DFT results

TaNb2VO10 (space group Cm); PET-OMAD-S+D3(BJ) (machine-learned potential); cell volume per atom: 12.9 A^3/atom
FeIr4Cd3 (space group P4/mmm); r²SCAN+rVV10; density of states within about 0.2 eV of the Fermi energy: 0.598 states/eV per atom; spin polarisation in the vicinity of the Fermi level: -6.36 %; maximum site-projected spin moment: 3.469 Bohr magnetons
RbReF6 (space group R-3m); rMGGAC (remark: doubtful: the average over energy may be far from the value at the Fermi level itself, and can even change the other way); density of states within about 0.2 eV of the Fermi energy: 0.679 states/eV per atom
Cd2PtSn (space group Cmc21); TM (remark: doubtful: it includes the strain energy of another functional's geometry); ΔE_f: -0.28 eV/atom
BaReF6 (space group R-3m); DD-RSH-CAM; calculated VBM–CBM gap: 7.69 eV
WMo2S6 (space group P-6m2); PBEsol+DMFT; calculated VBM–CBM gap: 0.86 eV
LaZn2GeP (space group Cmcm); v2-sregTM; density of states within about 0.2 eV of the Fermi energy: 0.233 states/eV per atom
Na2Cd2PSb (space group R3m); PET-OMat-S (machine-learned potential); G_Hill: 16.60 GPa; Hill-averaged Young's modulus: 43.15 GPa; stiffness matrix element C11: 54.06 GPa; stiffness matrix element C12: 28.90 GPa; stiffness matrix element C13: 22.55 GPa; stiffness matrix element C33: 67.37 GPa
W2Mo2CrN5 (space group P3m1), at 5 GPa; MACE-MPA-0 (machine-learned potential); cell volume per atom: 9.6 A^3/atom
Cd8SeTe7 (space group Pmm2), on the lattice of Hg8SeTe7; r²SCAN; G_Hill: 14.32 GPa; Hill-averaged Young's modulus: 38.33 GPa; Poisson's ratio (Voigt–Reuss–Hill average): 0.338; polycrystalline P-wave velocity: 3.239 km s⁻¹; polycrystalline transverse sound velocity: 1.601 km s⁻¹
delta′-dititanium nitride (space group I41/amd); GGA-PBEsol; cell volume per atom: 12.3 A^3/atom; vs measured: volume 12.58 Å³/atom (diffraction)
antiperovskite Ca3SnO (space group Pm-3m), +0.75% uniaxial strain along [111]; HSE (remark: doubtful); calculated VBM–CBM gap: 0.46 eV
CsAgCdSe2 (space group I-4m2); GGA-PBEsol; hole effective mass (harmonic mean over directions): 0.410 m_0; G_Hill: 13.66 GPa; Hill-averaged Young's modulus: 35.28 GPa; stiffness matrix element C11: 62.54 GPa; stiffness matrix element C12: 13.68 GPa
CrMoB8 (space group Pmn21), at 8 GPa; GGA-PBEsol; cell volume per atom: 7.6 A^3/atom
Li4OBr2 (space group I4/mmm), +1% biaxial strain in the (110) plane; revTPSS; cell volume per atom: 14.7 A^3/atom
BiF3 (bismuth fluoride) (space group P63/mmc), at 5 GPa; GGA-PBEsol; onset of the high-absorption region (α ≥ 10/μm): 5.380 eV; reflectance at 589 nm: 12.21 %; refractive index at 589 nm: 2.074; optical extinction coefficient at a wavelength of 589 nm: 0.000; refractive index at 193 nm: 2.629; optical extinction coefficient at a wavelength of 193 nm: 1.216; vs measured: BiF3 (phase not stated) at ambient pressure: refractive index 1.74 (at 589 nm)
SiBi4Te7 (space group P-3m1), +1.5% biaxial strain in the (0001) plane, other dimensions held; HSE; calculated lowest direct bandgap: 0.930 eV
GeBi2Te4 (space group R-3m), -1% biaxial strain in the (10-10) plane; TASK; hole effective mass (harmonic mean over directions): 0.134 m_0
LaMn2SiGeC (space group P4mm); GGA-PBEsol; total magnetic moment per atom: 0.15 μB/atom
YB6 (yttrium hexaboride) (space group Pm-3m), +3% uniaxial strain along [111]; mBEEF; cell volume per atom: 9.8 A^3/atom
SrNiCoSn2 (space group P4/nmm), -1% biaxial strain in the (001) plane; r²SCAN; calculated VBM–CBM gap: 0.00 eV
TaMo3Se8 (space group Imm2); PET-MAD-S 1.6 (machine-learned potential) (remark: doubtful: it includes the strain energy of another functional's geometry); ΔE_f: -0.79 eV/atom
PbFe4As10O22 (space group P-1), +0.5% biaxial strain in the (001) plane; HSE (remark: not the ground state); total magnetic moment per atom: 0.54 μB/atom
Sc4TeS2 (space group Cmcm), +1% biaxial strain in the (010) plane; SevenNet-0 (machine-learned potential); elastic strain energy: 0.682 meV/atom; average in-plane stress (tensile positive): 0.521 GPa